First-principles data

When tetragonal CsMnP in P4/nmm, tetragonal is calculated with DFT (PBEsol), the volume is 29.3 Å³ per atom. Experiment gives it a volume of 26.67 Å³/atom (diffraction).
When monoclinic ordered Sc₀.₆Al₀.₄N in C2/m, monoclinic is calculated with DFT (PBE), the volume is 10.4 Å³ per atom.
We ran MACE-MPA-0 (machine-learned potential) on anti-CdI2-type Ti₂O and found that its volume is 12.2 Å³ per atom.
When tetragonal BaSrAlNbO₆ in I4/mmm, tetragonal is calculated with SevenNet-l3i5 (machine-learned potential), the volume is 12.9 Å³ per atom.
When trigonal Pd₃CuSn₄ in P3̄m1, trigonal is calculated with DFT (PBE), the volume is 20.3 Å³ per atom.
When monoclinic GaAl₃PAs₃ in Cm, monoclinic is calculated with PET-OMAD-S (machine-learned potential), the volume is 22.2 Å³ per atom.
We ran rigid-ion Morse (force field) on BaSrZrTiO6 in I-4 (remark: doubtful) and found that its volume is 13.4 Å³ per atom.
When rhombohedral RuRh in R3̄m, rhombohedral is calculated with DFT (PBE), the volume is 14.1 Å³ per atom.
We ran PET-OMAD-S (machine-learned potential) on 2H-GaSb and found that its volume is 28.5 Å³ per atom.
When Li2BaMgAsPO8 in P3 is calculated with PBEsol+D3, the volume is 11.4 Å³ per atom.
We ran DFT (PBEsol) on trigonal ordered Si₀.₂₅Ge₀.₇₅ in P3m1, trigonal and found that its volume is 22.0 Å³ per atom.
When orthorhombic HfTa₃Se₇O in Pmm2, orthorhombic is calculated with DFT (PBEsol), the volume is 22.5 Å³ per atom.